Computed values

Formula	Symmetry	System	Theory	Remark	Result	expt.
monoclinic TiNb₄CN₄	C2/m	+1% [100] uniaxial strain	LDA	-	density of states within about 0.2 eV of the Fermi level 0.413 states/eV per atom; energy relative to the unstrained cell 1.189 meV/atom; uniaxial stress, positive in tension 3.446 GPa	-
Mn6GaSn	P-6m2	-	GGA-PBEsol	-	density of states within about 0.2 eV of the Fermi level 1.415 states/eV per atom; spin polarisation near the Fermi level 46.91 %; largest spin moment on one atom 1.436 μB	-
tetragonal Pt₃Ni₃P₂	P-4m2	-	PET-OMat-S (machine-learned potential)	-	volume 13.2 Å³/atom	-
MoReS₄	-	two-dimensional (2D) nanosheet, -1.6% in-plane biaxial strain	LDA	-	work function 4.69 eV	-
rhombohedral Al₂PAs	R3m	under +1.2% shear between [0001] and [1-100]	GGA-PBEsol	without LO-TO splitting	top optical phonon 416 cm-1	-
Zr₄Se₇S	-	two-dimensional (2D) nanosheet	GGA-PBEsol	-	electron affinity 5.59 eV	-
Ni2AlSb	P4mm	+3% biaxial strain in the (100) plane, other dimensions held	GGA-PBEsol	-	theoretical band gap 0.00 eV	-
monoclinic Br₂Cl₃F₃	Cm	-2.4% [010] uniaxial strain	PET-MAD-S 1.6+D3(BJ) (machine-learned potential)	-	volume 20.4 Å³/atom	-
rock-salt calcium sulfide	Fm-3m	-	PET-MAD-S 1.6+D3(BJ) (machine-learned potential)	-	volume 22.8 Å³/atom	volume = 23.03 Å³/atom (diffraction)
hexagonal NdCo₄Ga	P6/mmm	-	GGA-PBE	-	volume 14.7 Å³/atom	-
rhombohedral Al₂SeS	R3m	-	PBE+D3(BJ)	-	elastic constant C13 10.13 GPa; elastic constant C33 36.17 GPa; elastic constant C44 8.85 GPa; Poisson's ratio (Hill average) 0.250	-
trigonal Hg₄S₂SeTe	P3m1	P3m1 atomic arrangement with 10% mixed pairs	PBE0	-	theoretical band gap 0.28 eV	-